First-principles data

| formula | space group | case | expt. | theory | remark | volume [Å³ per atom] |
|---|---|---|---|---|---|---|
| Hf$_{2}$VCN$_{2}$ | Immm | (001)-plane biaxial strain: +1.2% | - | PET-MAD-S 1.6 (machine-learned potential) | - | 11 |
| NiAuSn$_{2}$ | P$\bar{3}$m1 | - | - | BLYP | - | 22 |
| ZrVSe$_{4}$ | Pc | (001)-plane biaxial strain: +1.6% | - | LDA | - | 21 |
| PtCo$_{2}$NiSi$_{8}$ | P4/mmm | pressurized to 4 GPa | - | LDA | - | 13 |
| Cu$_{6}$FeGeS$_{8}$ | F$\bar{4}$3m | (001)-plane biaxial strain: -0.8% | - | GGA-PBEsol | - | 17 |
| Ta$_{2}$O$_{5}$ | I4/mmm | pressurized to 5 GPa | Ta2O5 (Pmmm) at ambient pressure: volume = 12.73 Å³/atom (diffraction) | GGA-PBEsol | - | 18 |
| AlB$_{2}$As$_{3}$ | Cmc2$_{1}$ | pressurized to 16 GPa | - | r²SCAN | - | 15 |
| Bi$_{3}$SbTe$_{6}$ | Pm | (001)-plane biaxial strain: -1.5% | - | GFN1-xTB (tight binding) | - | 30 |
| open-framework Si (Si24) | - | pressurized to 6 GPa | Si (Fd-3m) at ambient pressure: volume = 20.02 Å³/atom (298 K, diffraction) | GFN1-xTB (tight binding) | - | 22 |
| Cu2InGaO4 | P-3m1 | -1% uniaxial strain along [0001] | - | MACE-MPA-0 (machine-learned potential) | - | 13 |
| Li$_{2}$CoTiO$_{4}$ | P1 | P1 site ordering | - | GGA-PBE | not the ground state | 9 |
| TiZrO$_{4}$ | R$\bar{3}$m | - | - | PET-OMat-S (machine-learned potential) | - | 10 |
| HfZrSe$_{4}$ | Pc | - | - | MACE-MPA-0+D3(BJ) (machine-learned potential) | - | 22 |
| TaGe$_{2}$Sb | R3m | - | - | RPBE | - | 22 |
| PtN$_{6}$H$_{12}$O$_{4}$ | C2/m | - | - | rev-vdW-DF2 | doubtful: the cells may be in different spin or electronic states, so their differences needn't come from the stated change | 7 |
| Ge$_{2}$InGaTe$_{5}$ | P3m1 | pressurized to 1 GPa | - | LDA | - | 26 |
| Mo2SSe3 | Imm2 | +2% biaxial strain in the (010) plane | - | GFN1-xTB (tight binding) | doubtful: it relaxed to a cell whose proportions differ from the given one's by over 8% | 20 |
| BaIn$_{4}$Si$_{3}$ | P4/mmm | +1.6% axial strain in the [100] direction | - | PET-MAD-S 1.6 (machine-learned potential) | - | 26 |
| CdHgZn$_{2}$S$_{4}$ | P3m1 | - | - | Stillinger-Weber (force field) | - | 22 |
| CoPdNi2 | Pmm2 | -2.4% biaxial strain in the (010) plane | - | PET-OMat-S (machine-learned potential) | - | 12 |
| PdNiSi$_{2}$ | Pmn2$_{1}$ | - | - | GGA-PBEsol | - | 13 |
| Cd$_{4}$HgSe$_{5}$ | I$\bar{4}$m2 | - | - | PET-MAD-S 1.6 (machine-learned potential) | - | 29 |
| gamma-TiFeH$_{2}$ | Cmmm | initial space group P2/m | TiFeH2 (P2/m): volume = 7.78 Å³/atom (diffraction) | GGA-PBE | not the ground state | 7 |
| Mn$_{2}$Co$_{4}$GeSb | R$\bar{3}$m | (0001)-plane biaxial strain: -3% | - | LDA | - | 11 |